Calculated properties

At the DFT-PBE level, ZrRh2Te [P4/nmm] shows a cell volume per atom of 22 Å³ per atom.

At the DFT (r2SCAN) level, rhombohedral Cs₂Pd₃Bi [No. 166] shows an enthalpy of formation of -0.1 eV/atom.

At the DFT-PBE level, cubic Pt₂Be(110) [No. 225] shows a WF of 5.2 eV.

At the hybrid DFT (HSE06) level, SnSi2O6 [C2] shows a calculated lowest direct bandgap of 5.53 eV.

At the hybrid DFT (HSE06) level, cubic Tl₂Ti₂O₇ [No. 227] shows a calculated energy band gap of 0.6 eV.

At the DFT (r2SCAN) level, orthorhombic SrMgSi [No. 62] shows a volumetric mass density of 3.07 g/cm^3, a signed distance to the hull of all other phases (positive above) of 13 meV per atom and a cohesive energy (E_coh) of 3.19 eV/atom.

When CrN (Fm-3m) is measured, the volume is 8.92 Å³/atom (diffraction). At the DFT (r2SCAN) level, rock-salt chromium(III) nitride [No. 225] shows a cell volume per atom of 9 Å³ per atom.

At the DFT (r2SCAN) level, Ca5ZnO6 [C2/m] shows a cell volume per atom of 13 Å³ per atom.

At the DFT (r2SCAN) level, chalcopyrite-type LiPN₂ shows a volumetric mass density of 2.95 g/cm^3, a signed distance to the hull of all other phases (positive above) of -212 meV per atom and a cohesive energy (E_coh) of 4.60 eV/atom.

According to PET-MAD (on structures that it relaxed, not DFT), rhombohedral CaNi₃(0001) [No. 166] has a N₂ dissociation barrier starting from the gas-phase molecule, with energies and relaxed structures from a machine-learned interatomic potential of 0.00 eV and an energy barrier for N₂(ads) dissociation from a machine learning force field (MLFF), with structures optimised by the same model of 1.15 eV.

According to learned potential, on a structure that it relaxed and DFT didn't, tetragonal HfSiS(001) [No. 129] has a H adsorption energy from a machine-learned potential (geometry optimized with that potential, not DFT) of 1.18 eV, an adsorption energy of CH₃ predicted by a machine-learned interatomic potential on its own optimized structure, with no DFT optimization of 1.83 eV and a machine-learning force field (MLFF) ΔE_ads(H) − ΔE_ads(CH₃) after MLFF relaxation with no DFT refinement of -0.65 eV.

According to DFT (r2SCAN), ReAlSi [P4/mmm] has a magnetic moment per atom of 0.0 Bohr magnetons per atom.

At the DFT code (PBEsol) level, SiO2: α-quartz with 1 N and 3 O added, in charge state −1, structure 2f1f37 shows an E − E_start of -1.97 eV.

At the VASP (PBEsol) level, tantalum-doped WS₂ with a dopant concentration of 10^18.35 cm⁻³, grown at 700 °C and anion share 0.1 (remark: in holes, at the solubility limit) shows a log₁₀(doping limit/cm⁻³) of 20.75.

According to DFT (r2SCAN), Y2Ru2I [P-6m2] has a volumetric mass density of 6.35 g/cm^3, a cohesive energy (E_coh) of 5.06 eV/atom and a Fermi-level density of states of 0.549 per eV per atom.

At the r2SCAN, with faces that a learned potential relaxed and DFT didn't level, rhombohedral EuSiF [No. 166] shows a formation energy of a 5 nm nanoparticle from MLIP-relaxed slabs (no DFT relaxation) of -2.160 eV/atom.

At the DD-RSH-CAM with spin-orbit coupling level, LiGeBr3 [R-3] shows a calculated lowest direct band-to-band transition energy minus band gap in DD-RSH-CAM of 0.00 eV.

At the DFT code (PBEsol) level, monoclinic-phase ZrO₂ after incorporation of 1 nitrogen and 3 hydrogen atoms and removal of 2 O (defect charge +2, structure no. 532877) shows an E − E_start of -0.63 eV.

According to VASP (PBEsol), GaAs (dopant: Cd, doping level: 1.3×10¹⁴/cm³, strain: +0.26%) has an impurity binding energy of 23.9 meV, a root mean square (RMS) radius of 4.17 nm and a freeze-out temperature of 41.7 K.

At the r2SCAN+rVV10 level, rhombohedral CaAlGeH(0001) [No. 166] shows a surface energy σ of 0.6 J/m².

At the DFT (r2SCAN) level, monoclinic La₂Rh₂Ga [No. 15] shows a volumetric mass density of 8.34 g/cm^3, a signed distance to the hull of all other phases (positive above) of 2 meV per atom, a cohesive energy (E_coh) of 5.17 eV/atom and a Fermi-level density of states of 0.45 per eV per atom.

At the DFT (r2SCAN) level, tetragonal EuRu₂P₂ [No. 139] shows a cell volume per atom of 17 Å³ per atom.

At the r2SCAN+rVV10 level, Td-tantalum iridium tetratelluride shows a calculated energy band gap of 0.0 eV.

At the DFT-PBE level, cubic AuBe₂ [No. 227] shows a volumetric mass density of 10.71 g/cm^3, a signed distance to the hull of all other phases (positive above) of 11 meV per atom, a cohesive energy (E_coh) of 3.62 eV/atom and a Fermi-level density of states of 0.13 per eV per atom.